First-principles data

With r2SCAN+U, we obtain for CrMn2SbO6 (space group P2_1/c) a cell volume per atom of 10.6 Å^3/atom. As measured, it has a volume of 10.63 Å³/atom (300 K, diffraction).

With r2SCAN, we obtain for a (113) slab of Ni6Fe5Ge (space group P4/mmm) a surface energy σ of 2.00 J/m^2.

With r2SCAN, we obtain for ThAsTe (space group P4/nmm) a cell volume per atom of 27.7 Å^3/atom.

With r2SCAN+rVV10, we obtain for the (010) surface of Ag2HgSiSeS3 (space group Cm) (remark: perhaps lowered by a distortion) a surface energy σ of 0.48 J/m^2.

Calculations on Rh2CaSi2 (space group I4/mmm) with r2SCAN yield an elongation of the Wulff shape of 1, a flatness of the equilibrium crystal shape of 1.39, a dominant facet family's share of the equilibrium crystal shape (ECS) area of 32 %, a Wulff-averaged surface energy of 1.554 J/m^2, an E_form (5 nm NP) of -0.841 eV per atom and a particle sphericity from the Wulff construction of 0.94.

Calculations on the point defect Ag_{Ge} in orthorhombic germanium monosulfide with the study of a defect (r2SCAN+rVV10, against HSE06's band edges) yield a defect formation energy E_f (EF at midgap, most favorable chemical potentials) of 0.23 eV.

Calculations on ZrYF7 (space group P2_1) with r2SCAN yield a cell volume per atom of 15.5 Å^3/atom.

With r2SCAN+rVV10, against HSE06's band edges, we obtain for the point defect Co_{Te} in TaTeCl9 (space group C2/c) an acceptor ionisation energy (EA − EV) of 1.60 eV and an energy separation between the deepest defect level and the nearest band edge of 1.60 eV.

With HSE06, we obtain for NbPrSrBaO6 (space group P-1) (remark: 4f levels left out) a calculated minimum direct band gap of 4.75 eV and a bandgap calculated with spin–orbit coupling (SOC) of 4.66 eV.

With r2SCAN+rVV10, we obtain for CoGe3S8F48 (space group C2/m) an incompressibility of 17 GPa.

Calculations on thorium nitride iodide (ThNI) (space group P4/nmm) with r2SCAN+D4 yield a modulus of rigidity of 27 GPa and a Young's modulus E of 64 GPa.

Calculations on cesium tungstate (Cs2WO4) (space group Pnma) with r2SCAN+rVV10 yield a formation energy per atom of -2.40 eV per atom.

With r2SCAN, we obtain for a (101) slab of InLa2Sb (space group Cmcm) a surface energy σ of 0.68 J/m^2.

With r2SCAN+rVV10, we obtain for FeCaTeO6 (space group C2) a max. atomic moment of 3.11 μ_B, a net magnetization of 0.00 T and an energy advantage of parallel spin alignment over the best alternative arrangement of -7 meV per magnetic atom.

With G0W0 with spin-orbit coupling, we obtain for AlHg2AgS4 (space group I-42m) a calculated band gap of 1.63 eV.

With r2SCAN, we obtain for a (010) slab of MnP-type rhodium germanide a work function φ of 4.61 eV.

With r2SCAN, we obtain for the neutral point defect v_{Al} in AlGaCu2S4 (space group I-4) a net moment change per monovacancy (ΔM_vac) of 1.34 μ_B.

With r2SCAN+rVV10, we obtain for Bi3Pd2Sr2 (space group Cmcm) a density of 8.76 g cm⁻³, an energy above the convex hull of competing phases of 45 meV/atom, an energy of cohesion of 3.62 eV per atom and a N(EF) of 0.33 per eV per atom.

With r2SCAN+rVV10, we obtain for a (211) slab of In32SiP31 (space group P-43m) a surface energy σ of 1.02 J/m^2.

Calculations on Mo8AlCa7O32 (space group P1) with r2SCAN yield a cell volume per atom of 12.7 Å^3/atom.

Calculations on a (121) slab of GaInAg2Se4 (space group I-4) with r2SCAN yield a surface energy σ of 0.45 J/m^2.

Calculations on Cu2CaO4 (space group I4_1/a) with DD-r2SCANH with spin-orbit coupling yield a calculated band gap of 2.06 eV.

Calculations on Y3SiS2 (space group Immm) with r2SCAN yield a density of 4.39 g cm⁻³, an energy above the convex hull of competing phases of -7 meV/atom, an energy of cohesion of 5.70 eV per atom and a N(EF) of 0.26 per eV per atom.

With a fit to the RPA's screening (on r2SCAN's bands), we obtain for Bi12SiO20 (space group I23) a screening wave vector of 1.30 Å⁻¹.

With r2SCAN+rVV10, we obtain for a (100) slab of BiCaO2Cl (space group P2_1/m) an electron affinity (semilocal DFT) of 2.73 eV and a semilocal ionization energy of 6.64 eV.

With r2SCAN, we obtain for Pd3In2P (space group Cmcm) a calculated band gap of 0.00 eV.

Calculations on a (001) slab of Ni2CoTa (space group Amm2) with r2SCAN yield a surface energy σ of 2.62 J/m^2.

With r2SCANh, we obtain for cubic PbTiO3 (space group Pm-3m) a calculated band gap of 2.60 eV.

With r2SCAN, we obtain for Y4Se3S2 (space group C2/m) a formation energy per atom of -2.21 eV per atom.

With NEVPT2, we obtain for ZnSb2F8 (space group C2/m) (ion: Ni2+, site: Zn) a Ni²⁺ ³T_2 absorption band energy of 0.86 eV, a Ni²⁺ ³T_1(F) absorption band energy of 1.47 eV and a Ni²⁺ ³A_2 → ³T_1(P) transition energy of 3.16 eV.

Calculations on a (001) slab of Nb2B (space group I4/mcm) with r2SCAN yield a work function φ of 4.88 eV.

Calculations on NdHBr2 (space group P6_3/mmc) with r2SCAN+rVV10 yield a density of 5.28 g cm⁻³ and an energy above the convex hull of competing phases of -57 meV/atom.